Calculated properties

Q: What does r2SCAN+D3(BJ)+SOC give for La2RhCuC [P4/mmm]?
A: The calculated band gap is 0.00 eV.

Q: What does DFT (r2SCAN) give for La4Ga2Si5Ge [C2]?
A: The mean distance from Si to its 3 nearest neighbours is 2.420 Å and the mean distance from Ge to its 3 nearest neighbours is 2.496 Å.

Q: What does PBEsol+D3 give for MgO2 [No. 63]?
A: The lowest optical phonon at the zone centre (negative if imaginary) is -138.1 cm⁻¹.

Q: What does HISS give for Ge2Pb5C [No. 25] (remark: doubtful: it relaxed to a cell whose proportions differ from the given one's by over 8%)?
A: The calculated band gap is 0.00 eV.

Q: What does DFT (PBEsol) give for WNbRuCu [No. 10]?
A: The volume is 14.5 Å³ per atom.

Q: What does DFT (r2SCAN) give for Fe2Co3Sn [P-3m1] (on the lattice of Fe2Co3Ge)?
A: The density of states within about 0.2 eV of the Fermi level is 0.337 states/eV per atom, the spin polarisation near the Fermi level is -16.64 % and the largest spin moment on one atom is 3.106 μB.

Task: estimate the DFT (PBEsol) result for ScZr3Sn2 [No. 115].
Answer: lowest optical phonon at the zone centre (negative if imaginary) 75.99 cm⁻¹, resistivity from phonons at 300 K (in the basal plane) 49.71 μΩ cm, resistivity from phonons at 300 K (along c) 136.7 μΩ cm, electron-phonon coupling constant λ 0.506 and electrons' mean free path at 300 K 2.870 nm

Q: What does hybrid DFT (HSE06) give for TiNb2Mo5 [No. 139]?
A: The volume is 15.9 Å³ per atom.

Task: estimate the PET-MAD-S 1.6+D3(BJ) (machine-learned potential) result for SnPtS2Se2 [No. 12].
Answer: shear modulus (Hill average) 24.48 GPa, Young's modulus (Hill average) 61.39 GPa and Poisson's ratio (Hill average) 0.254

Task: estimate the r2SCAN+rVV10 result for RbBaSbCl6 [No. 149].
Answer: calculated band gap 3.76 eV

Task: estimate the hybrid DFT (HSE06) result for TiRhCu [C2/c] (remark: without LO-TO splitting).
Answer: highest zone-center phonon 282 cm⁻¹

Task: estimate the DFT (PBEsol) result for L12 PtPd3 (biaxially strained by -2% in the (001) plane).
Answer: volume 14.4 Å³ per atom

Task: estimate the hybrid DFT (HSE06) result for rocksalt ZrC [No. 225] ((110) plane strained biaxially by +3%, remaining dimensions unchanged) (remark: without LO-TO splitting).
Answer: highest zone-center phonon 383 cm⁻¹
In experiments on unstrained ZrC (Fm-3m), the zone-centre TO phonon is 13 THz (zone-centre optical mode, TO and LO not distinguished).

Q: What does GW (G0W0 from r2SCAN) give for ScGa2AlN4 [No. 38] (uniaxial strain ε = +0.75% along [100])?
A: The calculated band gap is 3.69 eV.

Q: What does SCAN give for MgRuCuSi [No. 216]?
A: The density of states within about 0.2 eV of the Fermi level is 0.392 states/eV per atom and the mean Fermi velocity is 6.975 10⁵ m/s.

Task: estimate the hybrid DFT (HSE06) result for Mo2InGaO6 [Pm] (remark: doubtful).
Answer: calculated band gap 0.78 eV

Task: estimate the DFT (r2SCAN) result for CoCuIn3 [P3m1] (+3% biaxial strain in the (11-20) plane).
Answer: electron-phonon coupling constant λ 0.177 and electrons' mean free path at 300 K 14.63 nm

Task: estimate the DFT (PBEsol) result for BaSrLa2Au8 [No. 71].
Answer: volume 24.8 Å³ per atom

Q: What does PET-OMAD-S (machine-learned potential) give for Zr2Si2TeSe [P4mm] (+2% biaxial strain in the (110) plane, other dimensions held) (remark: without LO-TO splitting)?
A: The highest zone-center phonon is 308 cm⁻¹.

Q: What does BEEF-vdW give for VTiSiC3 [P3m1] (at 6 GPa)?
A: The density of states within about 0.2 eV of the Fermi level is 0.440 states/eV per atom.

Task: estimate the AM05 result for MgZnS2 [No. 160] (biaxially strained by -3% in the (0001) plane).
Answer: volume 20.2 Å³ per atom

Task: estimate the DFT (PBEsol) result for Pt3Li2 [P-3m1] (on the lattice of Pt3Ag2).
Answer: resistivity from phonons at 300 K (in the basal plane) 5.999 μΩ cm, resistivity from phonons at 300 K (along c) 390.6 μΩ cm, electron-phonon coupling constant λ 0.365 and electrons' mean free path at 300 K 13.79 nm

Task: estimate the PET-OMAD-S (machine-learned potential) result for zincblende CdTe [No. 216].
Answer: mean lattice thermal conductivity at 300 K 7.025 W/(m K) and mean lattice thermal conductivity at 300 K with a single isotope of each element 7.197 W/(m K)
In the lab, it shows a thermal conductivity of 7.5 W/(m K) (300 K).

Task: estimate the DFT-LDA result for ZrTi2S3Se3 [No. 156] (remark: doubtful: it includes the strain energy of another functional's geometry).
Answer: formation energy -1.35 eV per atom